{"compound": "Sr4SnAs", "space_group": "No. 63", "method": "r2SCAN+SOC", "calculated band gap [eV]": 0.0}
{"compound": "RaAuSeF", "space_group": "No. 129", "system": "at the lattice parameters of RaAuSF", "method": "HSE", "calculated band gap [eV]": 1.2}
{"compound": "Cd3ZnSe4", "space_group": "No. 38", "system": "under +1.2% shear between [010] and [100]", "method": "HSE", "calculated band gap [eV]": 1.6}
{"compound": "Ti2Pd2GeSi", "space_group": "No. 160", "method": "r²SCAN", "calculated band gap [eV]": 0.8}
{"compound": "LaPt4Pd", "space_group": "No. 187", "method": "AM05+SOC", "calculated band gap [eV]": 0.0}
{"compound": "silver aluminum sulfide", "space_group": "No. 115", "method": "CAM-B3LYP", "calculated band gap [eV]": 5.6, "experimental value": "AgAlS2 (I-42d): band gap = 3.13 eV (single crystal, room-temperature gap)"}
{"compound": "SrN6", "space_group": "No. 70", "system": "7.5 GPa", "method": "MN12-SX", "calculated band gap [eV]": 5.1}
{"compound": "SrCa2LaNi", "space_group": "No. 123", "system": "biaxially strained by -0.75% in the (100) plane", "method": "HSE", "calculated band gap [eV]": 0.0}
{"compound": "CoMn3Ni4", "space_group": "P4/mmm", "system": "+2.4% uniaxial strain along [110]", "method": "DFT-LDA", "remark": "not the ground state", "calculated band gap [eV]": 0.0}
{"compound": "SnAs2S2Te2", "space_group": "No. 160", "method": "DFT-LDA", "calculated band gap [eV]": 0.0}
{"compound": "monoclinic strontium carbide", "method": "HISS", "calculated band gap [eV]": 4.0}
{"compound": "AlSiS3", "space_group": "No. 162", "method": "HSE06+D3", "calculated band gap [eV]": 3.3}